{"compound": "BaRh2SnGe", "space_group": "#129", "method": "r²SCAN", "V/N [Å^3/atom]": 21.4}
{"compound": "Cs2TiS6", "space_group": "#15", "method": "r2SCAN+rVV10", "V/N [Å^3/atom]": 28.4}
{"compound": "Ba2CaMgSn2", "space_group": "#115", "method": "r²SCAN", "V/N [Å^3/atom]": 36.0}
{"compound": "Li3Rh3In2", "space_group": "#122", "system": "spin polarization neglected", "method": "r²SCAN", "V/N [Å^3/atom]": 15.0}
{"compound": "CdZnS2", "space_group": "Pna21", "method": "r2SCAN+rVV10", "V/N [Å^3/atom]": 22.0}
{"compound": "BaBiTeS2", "space_group": "C2", "method": "r2SCAN+rVV10", "V/N [Å^3/atom]": 30.5}
{"compound": "Rb3YF6", "space_group": "P21/c", "method": "GGA-PBEsol", "V/N [Å^3/atom]": 20.6, "expt.": "Rb3YF6 (I4/mmm): volume 20.16 Å³/atom (diffraction)"}
{"compound": "CuScTe2", "space_group": "P3m1", "method": "r2SCAN+rVV10", "V/N [Å^3/atom]": 25.6}
{"compound": "CdFeF5", "space_group": "C2/c", "method": "r2SCAN+U", "V/N [Å^3/atom]": 14.2}
{"compound": "SrTiF6", "space_group": "#166", "method": "PBE0", "V/N [Å^3/atom]": 13.2}
{"compound": "LuPt2Sb", "space_group": "#194", "method": "GGA-PBE", "V/N [Å^3/atom]": 20.2}
{"compound": "B6O", "space_group": "#166", "method": "r2SCAN+rVV10", "V/N [Å^3/atom]": 7.3, "expt.": "volume 7.34 Å³/atom (diffraction)"}